Computed values

RbAgPtF₆ (rubidium silver platinum fluoride) [P312, No. 149] by WC => calculated direct band gap 2.193 eV
ordered Ge₀.₅₆₂₅Si₀.₄₃₇₅ [P3m1, No. 156] by OFR2 => calculated direct band gap 0.587 eV
InCuS₂ (indium copper sulfide) [R3̄m, No. 166] by HSE06 hybrid DFT => calculated direct band gap 2.386 eV; vs experiment: InCuS2 (chalcopyrite, I-42d): band gap 1.53 eV
C₉H₅N [P1̄, No. 2], at 2 GPa by r²SCAN+D3(BJ) => calculated direct band gap 3.047 eV
Hf₃Br₂Cl₄ [P3m1, No. 156] by r²SCAN0 => calculated direct band gap 2.956 eV
C₂₆H₁₈N₄Ni [Cmc2₁, No. 36], at 4 GPa by DFT-LDA => calculated direct band gap 1.077 eV
Ca₃GeO [Imma, No. 74] by r²SCAN50 => calculated direct band gap 2.428 eV; vs experiment: optical gap 0.8 eV (from a Tauc plot for a direct gap, at room temperature, by diffuse reflectance, on a pressed powder)
Ba3SrTa2O9 [P63/m] by B3PW91 => calculated direct band gap 6.109 eV
Ba2SiSe2S2 [P21/m] by HSE06 hybrid DFT => calculated direct band gap 3.522 eV
TiNBr [R3̄m, No. 166], on the lattice of ZrNBr by HSE06+D3(BJ) => calculated direct band gap 2.216 eV
ordered PbSnS₁.₅Te₀.₅ [Cm, No. 8] by r²SCAN0 (remark: doubtful) => calculated direct band gap 0.887 eV
cubic perovskite KNbO₃ by HISS => calculated direct band gap 4.308 eV, median energy of optical transitions 7.564 eV
Ga₆TeSe₂S₃ [P3m1, No. 156] by DFT-LDA (remark: doubtful: the gap is so narrow that the bands may be crossed or inverted) => calculated direct band gap 0.037 eV
CsZn₂I₅ (cesium zinc iodide) [C2, No. 5] by DFT (PBEsol) => calculated direct band gap 3.069 eV
C₂N₂S₂Se [Pnma, No. 62], at 1 GPa by GW (G₀W₀@HSE06) => calculated direct band gap 4.711 eV
coesite (SiO₂) [C2/c, No. 15], +1.6% biaxial strain in the (010) plane, other dimensions held by DSH => calculated direct band gap 10.07 eV; vs experiment: unstrained SiO2 (P42/mnm): optical gap 8.75 eV (single crystal, 290 K, optical absorption threshold)
Ag₆AsPSe₈ [Pm, No. 6] by GW (G₀W₀@r²SCAN) (remark: doubtful: the cells may differ in a second way, such as a distortion that only some of them made, so their differences needn't come from the stated change) => calculated direct band gap 1.137 eV
SnC₂N₂Te₂ [P1̄, No. 2] by DD-r²SCANH => calculated direct band gap 2.675 eV
InSc₂Al₄N₇ (indium scandium aluminum nitride) [R3m, No. 160], +2% biaxial strain in the (0001) plane by evGW0@r²SCAN => calculated direct band gap 2.827 eV
SnPb₂TeO₄Br₂ [Amm2, No. 38], +2.4% biaxial strain in the (100) plane, other dimensions held by r²SCANh => calculated direct band gap 2.507 eV
cubic pyrochlore Ca₂Ta₂O₇, +1.6% uniaxial strain along [111], other dimensions held by DFT (PBEsol) => calculated direct band gap 2.342 eV
chalcopyrite-type ZnSnSb₂, +3% uniaxial strain along [100] by HISS => calculated direct band gap 0.753 eV, elastic strain energy 4.913 meV per atom, longitudinal stress in uniaxial tension (+) or compression (−) 1.723 GPa; vs experiment: unstrained ZnSnSb2 (chalcopyrite, I-42d): band gap 0.4 eV (298 K)
CaMg2As2O8 [R-3] by revM06 => calculated direct band gap 7.670 eV
In₂B₂PAs₃ [Cm, No. 8], -1.5% biaxial strain in the (010) plane by HSE03 => calculated direct band gap 0.273 eV
Ga₂AlAs₃ (gallium aluminum arsenide) [I4̄m2, No. 119] by HSE06@PBE => calculated direct band gap 1.634 eV
RbMnSb (rubidium manganese antimonide) [P4/nmm, No. 129] by DFT-LDA => calculated direct band gap 0.540 eV
C₂₅H₂₀BrNO₃ [P1, No. 1], at 1.5 GPa by HISS+SOC => calculated direct band gap 4.531 eV
Ti₂N₂S [Cmc2₁, No. 36], +2% uniaxial strain along [001], other dimensions held by HISS => calculated direct band gap 2.549 eV
SeO₂Cl₂ [Fdd2, No. 43], at 4 GPa by rev-vdW-DF2 => calculated direct band gap 1.979 eV
Cs₃Rb₂CuBiSb [R3m, No. 160] by DFT-LDA => calculated direct band gap 0.694 eV
Al₃B₃N₃SbP₂ [P31m, No. 157], -0.75% biaxial strain in the (0001) plane by TASK => calculated direct band gap 1.271 eV
Ca₂ScAsO₆ [Fm3̄m, No. 225] by GW (G₀W₀@r²SCAN) => calculated direct band gap 6.615 eV